Crystal & Symmetry & Case & Method & Remark & Result & experimental value \\
\hline
ordered NbTiRuAl₀.₇₅Ga₀.₂₅ & P4̄3m, #215 & - & r²SCAN & - & electronic density of states near the Fermi level (within about 0.4 eV) 0.639 states/eV per atom; spin polarisation in the vicinity of the Fermi level 81.90 %; highest spin magnetic moment among all atomic sites 1.202 μ_B & - \\
WCrO6 & P4/nmm & at 5 GPa & r²SCAN & - & electronic density of states near the Fermi level (within about 0.4 eV) 0.115 states/eV per atom & - \\
Mg4GaPb & Imma & - & BEEF-vdW & - & electronic density of states near the Fermi level (within about 0.4 eV) 0.350 states/eV per atom & - \\
Cu₂GaBSe₄ & Ama2, #40 & - & GGA-PBEsol & - & electronic density of states near the Fermi level (within about 0.4 eV) 0.109 states/eV per atom & - \\
CuRuAl₂ & P4/mmm, #123 & - & vdW-DF-cx & - & electronic density of states near the Fermi level (within about 0.4 eV) 0.436 states/eV per atom & - \\
VAu2 & Cmcm & +2.4% biaxial strain in the (010) plane & vdW-DF2 & - & electronic density of states near the Fermi level (within about 0.4 eV) 0.874 states/eV per atom; highest spin magnetic moment among all atomic sites 2.276 μ_B & - \\
MoTi2SnS8 & P3m1 & - & r2SCAN+rVV10 & - & electronic density of states near the Fermi level (within about 0.4 eV) 0.264 states/eV per atom & - \\
WFeB₂ & Pnma, #62 & [001] axis strained uniaxially by +2% & LDA & - & electronic density of states near the Fermi level (within about 0.4 eV) 0.509 states/eV per atom & - \\
Co₆TiSi₄ & P6̄m2, #187 & under 2 GPa & r²SCAN & - & electronic density of states near the Fermi level (within about 0.4 eV) 0.679 states/eV per atom & - \\
Pd₂Ni & I4/mmm, #139 & ↑↓↑↓ spin stacking of (101) planes & r²SCAN & doubtful: the cells may differ in a second way, such as a distortion that only some of them made, so their differences needn't come from the stated change & electronic density of states near the Fermi level (within about 0.4 eV) 0.974 states/eV per atom; highest spin magnetic moment among all atomic sites 1.110 μ_B; energy with respect to the ferromagnetically initialized state 74.52 meV per Ni atom & - \\
NpGa₃ & P4/mmm, #123 & +2.25% [110] uniaxial strain, lateral dimensions fixed & HSEsol & not the ground state & electronic density of states near the Fermi level (within about 0.4 eV) 0.349 states/eV per atom; highest spin magnetic moment among all atomic sites 3.524 μ_B & unstrained NpGa3 (Pm-3m): ordered moment 1.56 μB (polycrystal, for Np, 237Np Mössbauer hyperfine field) \\
BaCa₂Zn₁₁ & Immm, #71 & - & LDA & - & electronic density of states near the Fermi level (within about 0.4 eV) 0.359 states/eV per atom & - \\
NbW2Mo8 & C2/m & +2.4% biaxial strain in the (001) plane & r²SCAN & - & electronic density of states near the Fermi level (within about 0.4 eV) 0.534 states/eV per atom; energy relative to the unstrained structure 23.14 meV per atom; average of the two in-plane principal stresses (tension taken as positive) 9.529 GPa & - \\
Ni₂BiSbO₈ & Imm2, #44 & - & LDA & - & electronic density of states near the Fermi level (within about 0.4 eV) 0.387 states/eV per atom; spin polarisation in the vicinity of the Fermi level -33.70 %; highest spin magnetic moment among all atomic sites 0.739 μ_B & - \\
Mn₇CuO₈ & P4/mmm, #123 & - & HISS & not the ground state & electronic density of states near the Fermi level (within about 0.4 eV) 0.077 states/eV per atom; spin polarisation in the vicinity of the Fermi level 63.73 %; highest spin magnetic moment among all atomic sites 4.473 μ_B & - \\
NbSe₂ (niobium(IV) selenide) & P6₃mc, #186 & - & LDA & - & electronic density of states near the Fermi level (within about 0.4 eV) 0.744 states/eV per atom & - \\
Ca4Ir4Si3Ge & R3 & - & GGA-PBEsol & - & electronic density of states near the Fermi level (within about 0.4 eV) 0.567 states/eV per atom & - \\
C₁₀H₁₂Cl₂AuN₄O₂ & P1̄, #2 & - & GAM & doubtful: a missing or small moment may come from starting with too little spin, or none & electronic density of states near the Fermi level (within about 0.4 eV) 0.089 states/eV per atom & - \\
HfZrV6Ge4 & Amm2 & +2.4% biaxial strain in the (001) plane & r²SCAN & doubtful: the average over energy may be far from the value at the Fermi level itself, and can even change the other way & electronic density of states near the Fermi level (within about 0.4 eV) 0.536 states/eV per atom & - \\
Ta₂NbWSe₈ & Pmm2, #25 & - & TM & - & electronic density of states near the Fermi level (within about 0.4 eV) 0.568 states/eV per atom & - \\
TaFeN₄ & P2₁2₁2, #18 & cell parameters taken from FeRuN₄ & r²SCAN & - & electronic density of states near the Fermi level (within about 0.4 eV) 0.428 states/eV per atom & - \\
ZrIrAs & P4₂/mmc, #131 & - & r2SCAN+SOC & - & electronic density of states near the Fermi level (within about 0.4 eV) 0.585 states/eV per atom & - \\
LuNi₆Se₈ & Fm3̄m, #225 & - & r2SCAN-L & - & electronic density of states near the Fermi level (within about 0.4 eV) 0.726 states/eV per atom & - \\
ordered HfSe₁.₇₅Te₀.₂₅ & P3m1, #156 & -4.5% biaxial (0001) strain at constant perpendicular cell length & HSE06+D3(BJ) & - & electronic density of states near the Fermi level (within about 0.4 eV) 0.123 states/eV per atom & - \\
CrPt₂Ni & I4̄m2, #119 & - & LDA & - & electronic density of states near the Fermi level (within about 0.4 eV) 1.230 states/eV per atom; highest spin magnetic moment among all atomic sites 1.836 μ_B & - \\
In₅GaN₃As₃ & P3m1, #156 & under 20 GPa & LDA & - & electronic density of states near the Fermi level (within about 0.4 eV) 0.265 states/eV per atom & - \\
LuY₅Bi₆ & C2/m, #12 & - & r²SCAN & - & electronic density of states near the Fermi level (within about 0.4 eV) 0.124 states/eV per atom & - \\
In3Al3N4As2 & P3m1 & - & PBEsol+D3 & - & electronic density of states near the Fermi level (within about 0.4 eV) 0.147 states/eV per atom & - \\
Mn₂PtCu₈ & C2/m, #12 & - & r²SCAN & not the ground state & electronic density of states near the Fermi level (within about 0.4 eV) 0.375 states/eV per atom; spin polarisation in the vicinity of the Fermi level -21.01 %; highest spin magnetic moment among all atomic sites 3.926 μ_B & - \\
Sc₆AsS₄ & Cmcm, #63 & - & HSEsol & - & electronic density of states near the Fermi level (within about 0.4 eV) 0.452 states/eV per atom & - \\
Sr₂CaMgCu₄Sb₄ & C2/m, #12 & +1% biaxial (001) strain at constant perpendicular cell length & GGA-PBEsol & - & electronic density of states near the Fermi level (within about 0.4 eV) 0.114 states/eV per atom; energy relative to the unstrained structure 1.835 meV per atom; average of the two in-plane principal stresses (tension taken as positive) 1.278 GPa & - \\
MgV₃O₈ & C2/m, #12 & - & GGA-PBEsol & - & electronic density of states near the Fermi level (within about 0.4 eV) 0.309 states/eV per atom; spin polarisation in the vicinity of the Fermi level 88.82 %; highest spin magnetic moment among all atomic sites 0.847 μ_B & - \\